At the DFT-PBEsol level, TiSn2O6 (space group P-31m) shows an incompressibility of 201 GPa.

At the DFT-PBEsol level, Cd6HgSe7 (space group R3m, No. 160) shows a mean atomic volume of 28.4 A^3/atom.

According to DFT-PBEsol, HfMnO4 (space group P21/c, No. 14) has a formation energy per atom of -2.64 eV atom⁻¹.

According to DSH, Mg2CdZnS4 (space group P3m1, No. 156) has a calculated smallest valence-to-conduction band gap at the same k-point of 3.720 eV.

At the DFT-PBEsol level, BaAg2SiS3Se (space group P1, No. 1) shows a median photon energy of the optical transitions of 5.099 eV.

According to DFT-r2SCAN, Rb4O8ICl3 (space group Imm2, No. 44) (uniaxial [010] strain of +2%, laterally clamped) has a nearest-neighbor distance averaged over all atoms of 1.978 angstrom, a minimum first-shell distance around O of 1.574 angstrom and a distance from oxygen to the furthest atom in its first coordination sphere of 1.869 angstrom.

According to r2SCAN+D3(BJ), C3H2F6O4S2 (space group P21, No. 4) (pressurized to 2 GPa) has a mean atomic volume of 10.9 A^3/atom. As measured, C3H2F6O4S2 (P21) at ambient pressure has a volume of 13.13 Å³/atom (294 K, diffraction).

According to SevenNet-l3i5 (machine-learned potential), Cd3Mg2Cu2As4 (space group P-3m1, No. 164) has a formation energy per atom of -0.15 eV atom⁻¹.

According to DFT-HSE06, KZnAs (space group P63/mmc, No. 194) (in the RbZnAs lattice) has an electron effective mass of 0.09 m₀.

According to DFT (LDA), TaCo3Al2 (space group P4/mmm, No. 123) has a 589 nm reflectivity of 54.51 %, an optical constant n at 589 nm of 3.147, an extinction coefficient at 589 nm of 3.237, an optical constant n at 193 nm of 1.749 and an extinction coefficient at 193 nm of 2.387.

According to DFT-PBEsol, MnCo4Ge6 (space group I-42m, No. 121) has a polycrystalline transverse sound velocity of 3.118 km/s and a ΘD (elastic) of 427.7 K.

At the r2SCAN+D3(BJ) level, SnTeS4 (space group P-1, No. 2) (biaxially strained by -1% in the (100) plane) shows a lattice parameter a of 8.246 angstrom, a cell parameter along the b axis of 8.181 angstrom, a unit-cell parameter c of 9.678 angstrom, a theoretical density of 4.387 g/cc, a nearest-neighbor distance averaged over all atoms of 2.549 angstrom and a minimum first-shell distance around Te of 2.531 angstrom.